First-principles data

AgIn2AsSe2 in I-4m2
functional: DFT-PBEsol
shear modulus (Hill average): 17.34 GPa
Young's modulus (Hill average): 47.03 GPa
elastic constant C11: 84.48 GPa
elastic constant C12: 32.30 GPa
elastic constant C13: 46.75 GPa
elastic constant C33: 68.48 GPa

BaPd4O8 in R-3m
functional: DFT-HSE06
remark: doubtful: a missing or small moment may come from starting with too little spin, or none
density of states within about 0.4 eV of the Fermi level: 0.665 states/eV per atom

In5Ga2As7 in R3m
functional: HSE12
calculated band gap: 0.61 eV

Ta4CdC2As in P-6m2
functional: SevenNet-0 (machine-learned potential)
elastic constant C44: 47.87 GPa
Poisson's ratio (Hill average): 0.360
longitudinal speed of sound in a polycrystal: 4.418 km/s
transverse speed of sound in a polycrystal: 2.065 km/s
elastic Debye temperature: 278.8 K

SrZrO3 (strontium zirconium oxide) in Cmcm
functional: DFT-PBEsol
volume: 13.8 Å³/atom
expt.: SrZrO3 (Pnma): volume = 13.79 Å³/atom (diffraction)

ScAgMo2O8 in P-3m1
functional: DFT-HSE06
volume: 16.0 Å³/atom

Ti2VPtN in P4/mmm
functional: vdW-DF-C09
density of states within about 0.2 eV of the Fermi level: 0.702 states/eV per atom

Hf4NbS8Te2 in P3m1, +1% uniaxial strain parallel to [11-20]
functional: DFT (LDA)
calculated band gap: 0.00 eV

C4H6P10 in P21/c
functional: EV93
calculated smallest direct gap: 0.455 eV

MgGa2GeO6 in R3
functional: HLE17
calculated band gap: 3.69 eV

C6Br4O6Ru2 in C2/m
functional: optB88-vdW
remark: doubtful
mean electron effective mass: 3.67 m_e

C2H8ZnN2O4Te2 in P21/c, at 8 GPa
functional: HLE16
mean electron effective mass: 1.29 m_e

Sc2VPO8 in I-4m2, at 1.5 GPa
functional: LAK
calculated band gap: 3.15 eV
expt.: ScV0.5P0.5O4 (alloy, I41/amd) at ambient pressure: band gap = 3.46 eV (295 K, diffuse reflectance)

Cd5OTe4 in I-4m2, at 1.5 GPa
functional: DFT-HSE06
calculated band gap: 1.30 eV

PdO2F5 in P1, at 1.5 GPa
functional: optB88-vdW
calculated band gap: 0.00 eV

TaMo2S2Se4 in P3m1
functional: r²SCAN+D3(BJ)
formation energy: -0.91 eV/atom